Simulation summary

formula	space group	system	method	result	expt.
AlBN2	P3m1, #156	-	PET-MAD-S 1.6 (machine-learned potential)	isotropic average of the lattice thermal conductivity tensor at 300 K 24.65 W/(m K); lattice thermal conductivity perpendicular to the c axis at 300 K 19.32 W/(m K); lattice contribution to the c-axis thermal conductivity at 300 K 35.30 W/(m K); average κL at 300 K (isotopically pure) 24.85 W/(m K)	-
CdZn3Se4	P-43m, #215	-	DFT-r2SCAN	isotropic average of the lattice thermal conductivity tensor at 300 K 8.277 W/(m K); average κL at 300 K (isotopically pure) 8.522 W/(m K)	-
ilmenite-type MgGeO3	R-3	+0.5% uniaxial strain along [0001]	PET-OMat-S (machine-learned potential)	isotropic average of the lattice thermal conductivity tensor at 300 K 11.53 W/(m K); lattice thermal conductivity perpendicular to the c axis at 300 K 12.45 W/(m K); lattice contribution to the c-axis thermal conductivity at 300 K 9.699 W/(m K); average κL at 300 K (isotopically pure) 11.79 W/(m K)	-
Al2Se2Te	I41md	at 8 GPa	DFT-PBEsol	isotropic average of the lattice thermal conductivity tensor at 300 K 2.081 W/(m K); lattice thermal conductivity perpendicular to the c axis at 300 K 2.097 W/(m K); lattice contribution to the c-axis thermal conductivity at 300 K 2.049 W/(m K); average κL at 300 K (isotopically pure) 2.112 W/(m K)	-
cubic Zr3N4	-	-	PET-OMat-S (machine-learned potential)	isotropic average of the lattice thermal conductivity tensor at 300 K 7.213 W/(m K); average κL at 300 K (isotopically pure) 7.317 W/(m K)	-
InSc2N3	P-3m1, #164	at 2 GPa	PET-MAD-S 1.6+D3(BJ) (machine-learned potential)	isotropic average of the lattice thermal conductivity tensor at 300 K 17.29 W/(m K); lattice thermal conductivity perpendicular to the c axis at 300 K 18.47 W/(m K); lattice contribution to the c-axis thermal conductivity at 300 K 14.94 W/(m K); average κL at 300 K (isotopically pure) 17.32 W/(m K)	-
ScGaN2	R-3m	-2% uniaxial strain along [0001]	PET-OMat-S+D3(BJ) (machine-learned potential)	isotropic average of the lattice thermal conductivity tensor at 300 K 13.15 W/(m K); lattice thermal conductivity perpendicular to the c axis at 300 K 13.74 W/(m K); lattice contribution to the c-axis thermal conductivity at 300 K 11.97 W/(m K); average κL at 300 K (isotopically pure) 13.24 W/(m K)	-
tetragonal WBaO4	-	-	PET-OMAD-S (machine-learned potential)	isotropic average of the lattice thermal conductivity tensor at 300 K 2.042 W/(m K); lattice thermal conductivity perpendicular to the c axis at 300 K 2.170 W/(m K); lattice contribution to the c-axis thermal conductivity at 300 K 1.784 W/(m K); average κL at 300 K (isotopically pure) 2.047 W/(m K)	thermal conductivity = 3 W/(m K) (single crystal, 298 K), thermal conductivity = 2.32 W/(m K) (in the basal plane, at 323 K, by the laser flash method, on a single crystal), thermal conductivity = 2.256 W/(m K) (single crystal, along c, 323.15 K, laser flash diffusivity with measured specific heat and density)